Calculated properties

* zinc-blende CdSe (F-43m): HSE06@PBE calculated Eg (direct) 1.383 eV [lab value: band gap = 1.7 eV (zincblende, 300 K)]
* orthorhombic CaCl2 (Pnnm): GW (G0W0@PBE) calculated Eg (direct) 8.572 eV [lab value: band gap = 10.5 eV (single crystal, XPS and quantum yield)]
* MgSnZn2O4 (P3m1): GW (G0W0@PBE) calculated Eg (direct) 1.163 eV
* corundum (alumina): DFT-PBE calculated Eg (direct) 5.808 eV [lab value: band gap = 8.8 eV (α (sapphire))]
* Al2PSb (R3m), +0.5% biaxial strain in the (0001) plane: DFT-HSE06 calculated Eg (direct) 1.053 eV
* BiKTe2 (R-3m, no. 166), (0001)-plane biaxial strain: +0.8%: WC calculated Eg (direct) 1.141 eV
* SbSI (P21/m): HSE06@PBE calculated Eg (direct) 2.104 eV [lab value: SbSI (phase not stated): smallest direct gap = 2.03 eV (thermoabsorption)]
* wurtzite ZnTe (P63mc): DFT (LDA) calculated Eg (direct) 1.325 eV [lab value: ZnTe (P63mc): band gap = 2.3 eV (nanostructure, micro-photoluminescence of single nanowires at room temperature)]